{"compound": "alpha-tin", "method": "DFT-PBEsol", "remark": "without LO-TO splitting", "highest phonon wavenumber at q = 0 (without LO–TO splitting) [cm⁻¹]": 183, "experiment": "Sn (alpha-Sn, diamond structure, Fd-3m): highest zone-centre phonon = 197 cm⁻¹ (film, Raman spectroscopy)"}
{"compound": "AlB2-type MgB2", "space_group": "P6/mmm", "method": "DFT-r2SCAN", "softest optical mode frequency at q = 0 (negative if unstable) [cm⁻¹]": 340.5, "phonon-limited basal-plane resistivity at 300 K [uOhm cm]": 6.691, "phonon-induced electrical resistivity in the c direction at 300 K [uOhm cm]": 6.430, "electron-phonon mass enhancement parameter λ": 0.690, "electron mean free path at 300 K [nm]": 18.29, "experiment": "resistivity = 9.6 μΩ cm (polycrystal, 300 K), resistivity = 10 μΩ cm (AlB2 type, 300 K, clean sample), electron–phonon coupling constant = 0.89 (polycrystal, 87.7% dense, by McMillan's formula, McMillan formula with Tc = 39 K)"}
{"compound": "zinc-blende ZnS", "system": "at p = 10 GPa", "method": "DFT-PBE", "electron effective mass [m_e]": 0.19, "experiment": "ZnS (cubic, F-43m) at ambient pressure: electron mass = 0.34 m_e"}
{"compound": "wurtzite aluminum nitride", "system": "under biaxial strain of -0.75% in the (0001) plane", "method": "DFT (LDA)", "calculated electronic band gap [eV]": 4.6, "experiment": "unstrained AlN (2H, P63mc): band gap = 6.2 eV (300 K)"}